Computed values

Formula; Space group; Case; Theory; Remark; Result; measured
wurtz-stannite AgCd2GaSe4; Pmn21; -; HSE06 hybrid DFT; -; calculated Eg 1.49 eV; band gap = 1.7 eV (293 K, optical absorption edge)
chalcopyrite MgGeAs2; -; 3 GPa; GGA-PBEsol; without LO-TO splitting; maximum zone-center phonon frequency (no LO-TO splitting) 308 cm^-1; -
TiSiC2; No. 115; uniaxial strain ε = +1.6% along [100]; PET-OMAD-S (machine-learned potential); -; "average κL at room temperature 90.10 W/(m K); κL perpendicular to c at room temperature 105.2 W/(m K); lattice thermal conductivity κL along c at room temperature 59.96 W/(m K); average lattice thermal conductivity of the isotopically pure crystal at room temperature 98.74 W/(m K)"; -
MgZnSSe; No. 160; -1.6% equibiaxial strain in (10-10); SCAN; -; calculated Eg 2.46 eV; -
AuSnSb; No. 216; -; HSE06 hybrid DFT; -; mean atomic volume 26.0 Å^3/atom; -
NiTa2S6; P42/mnm; -; HSE12; -; mean atomic volume 19.4 Å^3/atom; -
HfMoB4; No. 191; -; DFT-LDA; -; N(E) within ~0.2 eV of EF 0.353 states/eV per atom; -
KTl2NbSe4; No. 121; -; GGA-PBEsol; -; "directionally averaged hole effective mass (harmonic mean) 0.478 m_e; G_VRH 5.15 GPa; VRH Young's modulus 14.30 GPa; elastic stiffness c11 53.45 GPa; elastic stiffness c12 9.87 GPa"; -
MgCu2Sn; No. 225; -; mBEEF; -; formation energy per atom -0.11 eV/atom; -
Ti2RuAl3; P3m1; -; rSCAN; -; mean atomic volume 15.8 Å^3/atom; -
Ga4PAs2Sb; No. 82; -; r2SCAN+rVV10; -; calculated minimum direct band gap 0.887 eV; -
Ti2VWN2; No. 99; using the Ti2TaWN2 cell parameters; r2SCAN+SOC; -; calculated Eg 0.00 eV; -
Hf2TiS6; P-3m1; -; DFT-LDA; doubtful: the gap is so narrow that the bands may be crossed or inverted; calculated minimum direct band gap 0.248 eV; -
ZrMoSe4; No. 187; using the TiMoSe4 cell parameters; DFT-LDA; -; N(E) within ~0.2 eV of EF 0.306 states/eV per atom; -
NbAs2; No. 12; +3% biaxial strain parallel to (100), zero out-of-plane strain; r2SCAN meta-GGA; -; "nearest-neighbor distance averaged over all atoms 2.647 angstrom; d_min(As–first shell) 2.478 angstrom; distance from As to its farthest first-shell neighbor 3.074 angstrom"; -
Y3Sc2InN6; No. 12; -; r2SCAN meta-GGA; -; directionally averaged hole effective mass (harmonic mean) 0.483 m_e; -